[PBEsol] 15R-SiC (space group R3m): volume = 10.4 Å³ per atom [experiment: SiC (P3m1): volume = 10.35 Å³/atom (diffraction)]
[PW91] LaLuO3 (space group P3m1), +1.5% biaxial strain in the (0001) plane: volume = 15.1 Å³ per atom
[PBE+D3] zinc blende ZnTe, (001) in-plane biaxial strain of -1.5%: volume = 28.5 Å³ per atom [experiment: unstrained ZnTe (F-43m): volume = 28.22 Å³/atom (diffraction)]
[LDA] LaNiGa2 (space group Cmmm, orthorhombic): volume = 18.7 Å³ per atom
[PET-OMAD-S (machine-learned potential)] ZrGeSi4N8 (space group R3m, rhombohedral): volume = 9.5 Å³ per atom
[PET-MAD-S 1.6 (machine-learned potential)] ordered PbS0.25Se0.75 (space group Imma, orthorhombic): volume = 28.9 Å³ per atom
[r2SCAN] ThReB4 (space group Cmmm, orthorhombic), (001) in-plane biaxial strain of -1%: volume = 11.0 Å³ per atom
[PBE] GeSnSTe (space group P4/mmm, tetragonal): volume = 26.9 Å³ per atom
[PET-MAD-S 1.6 (machine-learned potential)] MoSn3S8 (space group R-3m, rhombohedral), (0001) in-plane biaxial strain of +1%: volume = 24.0 Å³ per atom
[PBE] Ni6SnGeSi (space group P-6): volume = 12.9 Å³ per atom
[MACE-MPA-0 (machine-learned potential)] Ga3PAsSb (space group Cm, monoclinic): volume = 24.4 Å³ per atom
[r2SCAN] Tl2Te5 (space group I4/m): volume = 36.8 Å³ per atom
[CHGNet 0.3.0 (machine-learned potential)] ordered Si0.5Sn0.5 (space group P63mc, hexagonal), (0001) in-plane biaxial strain of +0.5%: volume = 27.9 Å³ per atom
[PBE] InAuO (space group Cmme, orthorhombic), pressure: 12 GPa: volume = 17.3 Å³ per atom
[PBE] Pt2CuAl6 (space group I4/mmm), +0.75% biaxial strain in the (001) plane: volume = 17.2 Å³ per atom
[PET-OMat-S (machine-learned potential)] InGa2Al3N6 (space group P3m1, trigonal), uniaxial strain ε = -3% along [0001]: volume = 11.7 Å³ per atom
[SevenNet-0 (machine-learned potential)] Ba2HfZrO6 (space group Fm-3m, cubic): volume = 15.1 Å³ per atom
[rigid-ion Morse (force field)] Mg2ZnO3 (space group C2/m): volume = 9.4 Å³ per atom
[EAM (force field)] W6Ag (space group Fmmm): volume = 16.3 Å³ per atom
[PET-OMat-S (machine-learned potential)] gamma′-Cu3Al, (010) in-plane biaxial strain of +0.5%: volume = 12.4 Å³ per atom
[PBE+D3(BJ)] HfTaS3Se (space group P3m1), -0.75% uniaxial strain along [1-100]: volume = 20.5 Å³ per atom
[PBE] InAgTi2O6 (space group I-42m): volume = 11.4 Å³ per atom
[r2SCAN] Na3VO4 (space group I-42m): volume = 14.7 Å³ per atom
[PBE] NbTi2Si6 (space group C222, orthorhombic), uniaxial strain ε = -0.75% along [010]: volume = 14.3 Å³ per atom
[PBE] HfWO5 (space group Pmn21, orthorhombic), (010) in-plane biaxial strain of +1%: volume = 14.7 Å³ per atom
[PET-OMat-S (machine-learned potential)] TiRuO3 (space group R3c, rhombohedral), pressure: 5 GPa: volume = 10.2 Å³ per atom
[LDA] TaTi2C2Si (space group P-6m2, hexagonal): volume = 11.8 Å³ per atom
[PET-OMAD-S (machine-learned potential)] ordered Hf0.5Zr0.5C (space group R-3m, rhombohedral), (0001) in-plane biaxial strain of -1%: volume = 12.3 Å³ per atom
[PBEsol] AuIn2Sb2 (space group P-1, triclinic): volume = 24.6 Å³ per atom
[PET-OMat-S (machine-learned potential)] Pb3CdSeTe3 (space group Pmmm), -3.6% uniaxial strain along [010]: volume = 31.6 Å³ per atom
[PBE] Tm2MnB4 (space group Ibam, orthorhombic): volume = 14.8 Å³ per atom
[r²SCAN+D3(BJ)] BiSb3Se3Te3 (space group R3m, rhombohedral): volume = 30.3 Å³ per atom